zircon-type lutetium vanadate; r2SCANh (remark: without LO-TO splitting); top zone-centre optical mode: 942 cm^-1 [expt.: highest zone-centre phonon 899 cm⁻¹ (Raman)]